Simulation summary

Cl2ILi (space group R-3m) was studied in r²SCAN, of the electrons alone, where its Δn equals 0.733 and its RI equals 1.931.
Within r²SCAN, N3PTi (space group Cmc2_1) is found to have a volumetric mass density of 3.58 g/cc and a cohesive energy per atom of 5.40 eV/atom.
AlMo2 (space group I4/mmm) was studied in r²SCAN, where its volumetric mass density equals 7.85 g/cc, its cohesive energy per atom equals 5.12 eV/atom and its N(EF) equals 0.88 per eV per atom.
Within evGW0 from r²SCAN, LaLi2N3Si (space group C2/m) is found to have a minimum vertical QP gap in eigenvalue-only self-consistent GW with fixed W (evGW0) of 3.29 eV.
ClN3 (space group Cmc2_1) was studied in r²SCAN+D4, where its average volume per atom equals 18.9 Å³/atom.
Ca3O4Pd (space group Immm) was studied in r²SCAN+rVV10, where its theoretical bandgap energy equals 2.37 eV.
Br12Ga4Rb4Si (space group R3) was studied in r²SCAN+rVV10, where its volumetric mass density equals 3.59 g/cc and its cohesive energy per atom equals 3.07 eV/atom.
Within DFT-LDA, Ge4Rh3 (space group I4_1/a) is found to have a volumetric mass density of 9.26 g/cc and a N(EF) of 0.51 per eV per atom. In the lab, Ge4Rh3 (phase not stated) shows a density of 8.5 g/cm³.
Within r²SCAN+rVV10, Na4Si5O12 (space group Ima2) is found to have a net magnetic moment μ of 0.00 μ_B/atom.
Within r²SCAN, AlNbPt2 (space group P6_3/mmc) is found to have a volumetric mass density of 13.00 g/cc, an energy above the convex hull of competing phases of 52 meV per atom, a cohesive energy per atom of 6.20 eV/atom and a N(EF) of 0.53 per eV per atom.
Ba3Nb10O20 (space group P2/m) was studied in r²SCAN, where its enthalpy of formation equals -2.84 eV/atom.
HfO4Ti (space group Pca2_1) (temperature: 300) was studied in Boltzmann equation in PBEsol, where its directionally averaged lattice thermal conductivity κl at 300 K from the phonon BTE with PBEsol force constants equals 2.97 W/m-K, its lattice thermal conductivity along the least conductive direction at 300 K (BTE, PBEsol) equals 2.22 W/m-K, its PBEsol-BTE phonon thermal conductivity anisotropy factor (maximum/minimum) at T = 300 K equals 1.51, its average phonon linewidth-to-frequency ratio at 300 K from the Boltzmann transport equation with PBEsol equals 2.7 % and its relative contribution of phonon coherences to the lattice thermal conductivity at 300 K (BTE, PBEsol) equals 21 %.
Within r²SCAN+U, Ba2MoO5 (space group P4mm) is found to have a theoretical bandgap energy of 3.08 eV.
Within r²SCAN, Cu4KSe4 (space group P-3m1) is found to have an average volume per atom of 20.8 Å³/atom.
NaZn3BO5 (space group P1) was studied in r²SCAN, averaged at 300 K, where its average hole effective mass equals 5.06 m_e.
Within r²SCAN+rVV10, I2Pb (space group P4_2/nmc) (remark: without LO-TO splitting) is found to have a highest phonon wavenumber at q = 0 (without LO–TO splitting) of 103 cm^-1. Experimentally, I2Pb (P-3m1) has a highest zone-centre phonon of 93.97 cm⁻¹ (film, Raman spectroscopy).
Within HSE, Br6CsRbSn2 (space group Amm2) is found to have a theoretical min. direct gap of 1.07 eV.
Li2PtZn (space group F-43m) was studied in phonons alone in PBEsol, at 300 K, where its electronic mean free path ℓ at T = 300 K equals 14.1 nm.
Within r²SCAN, Ca3LiN4Nb (space group I4_1/a) is found to have an average volume per atom of 16.6 Å³/atom.
Li2Te (space group P-43m) was studied in HSE, where its average volume per atom equals 21.6 Å³/atom. When Li2Te (Fm-3m) is measured, the volume is 22.93 Å³/atom (diffraction).
Within r²SCAN, C2ScTc (space group R-3m) is found to have an average volume per atom of 10.8 Å³/atom.
Li2PtSe2 (space group Cmc21) was studied in r²SCAN+rVV10, where its net magnetic moment μ equals 0.00 μ_B/atom.
HfNb4Ta (space group P-3m1) was studied in r²SCAN, where its net magnetic moment μ equals 0.00 μ_B/atom.
Within r²SCAN+rVV10, BiLaTe (space group P4/nmm) is found to have an enthalpy of formation of -1.43 eV/atom.